Simulation summary

Crystal; Space group; Case; experiment; Method; Result
Bi2Se3; -; two-dimensional crystal; -; DFT (LDA); mean in-plane stiffness (2D Young's modulus) 68.35 N/m
LaAlO3; Imma; -; LaAlO3 (R-3c): band gap 5.6 eV (single crystal, optical measurement); DFT-PBEsol; theoretical energy gap 3.73 eV
Pt3Co3Fe2; P-4m2; [001] axis strained by +2.4%, remaining dimensions unchanged; -; DFT-PBEsol; magnetization M 1.53 μB per atom
NbTaAg2O6; R-3; -; -; r²SCAN+rVV10; direction-averaged hole mass mh (harmonic mean) 1.758 m_0
Al3Ga2N5; R3m; -; -; SevenNet-l3i5 (machine-learned potential); formation enthalpy -1.06 eV atom⁻¹
4H-ZnS; P63mc; -0.75% biaxial strain in the (0001) plane; unstrained ZnS (4-layer polytype, P63mc): volume 19.81 Å³/atom (diffraction); DFT (LDA); cell volume per atom 18.5 Å³/atom
cubic TlI; -; -; TlI (Cmcm): formation enthalpy -29.7 kcal/mol, or -0.644 eV/atom (298 K); rev-vdW-DF2; formation enthalpy -0.86 eV atom⁻¹
Fe2EuPAs; I4mm; -; -; r²SCAN+rVV10; largest local magnetic moment (spin contribution) 6.436 μB
NdLaH6; R-3m; [11-20] axis strained by -3%, remaining dimensions unchanged; -; DFT-PBE; magnetization M 0.39 μB per atom
Sb2Te3; -; two-dimensional crystal; -; DFT-r2SCAN; ionization potential (IP) 5.18 eV
MoNbS3Se; P3m1; (0001) biaxial strain, ε = +3.6%; -; GFN1-xTB (tight binding); cell volume per atom 18.5 Å³/atom
Sr2ZrTiO6; P4/mcc; +1% biaxial strain in the (001) plane; -; optB88-vdW; cell volume per atom 13.4 Å³/atom
BiCuCa2O4; P4/mmm; -; -; DFT-PBE; cell volume per atom 14.8 Å³/atom
cubic double perovskite Pb2ScSbO6; -; -; -; MACE-MPA-0 (machine-learned potential); formation enthalpy -2.01 eV atom⁻¹
ZrHfSe4; I-4m2; (001) biaxial strain, ε = +1.5%; -; PET-OMat-S (machine-learned potential); cell volume per atom 27.6 Å³/atom
Sn2SrPbO6; Fm-3m; -; -; DFT-PBE; bulk elastic modulus 144 GPa
In2Ba3O6; I4/mmm; (100) biaxial strain, ε = -1.6%; unstrained In2Ba3O6 (I4/mmm): volume 17.29 Å³/atom (diffraction); DFT-PBEsol; cell volume per atom 17.1 Å³/atom
RuRh; C2; -0.5% biaxial strain in the (010) plane; -; DFT-r2SCAN; "maximum distance from Ru to its first-shell neighbors 2.717 Å; out-of-plane strain normal to (010) 0.349 %"
PbMgC2N4; C2/m; -; -; PET-OMAD-S (machine-learned potential); formation enthalpy -0.27 eV atom⁻¹
GaInSb2; P3m1; -; -; WC; cell volume per atom 32.1 Å³/atom
ZnCd2SeTe2; Imm2; -; -; DFT-PBE; direction-averaged hole mass mh (harmonic mean) 0.140 m_0
AlOs2W; Fm-3m; -; -; DFT-r2SCAN; formation enthalpy -0.21 eV atom⁻¹
orthorhombic perovskite TiBaO3; -; -; "a = 3.983, b = 5.675, c = 5.695 Å (diffraction, on the paper's own axes); TiBaO3 (perovskite, P4mm): density 6.02 g/cm³"; DFT-PBE; "ρ 5.715 g/cc; average distance from each atom to its closest neighbor 2.069 Å; lattice parameter a 3.982 Å; unit-cell edge length b 5.808 Å; lattice parameter c 5.860 Å; d_min(Ti–any atom) 1.849 Å"
Si; P63/mmc; -; -; AM05; DOS within ~0.2 eV of EF 0.405 states/eV per atom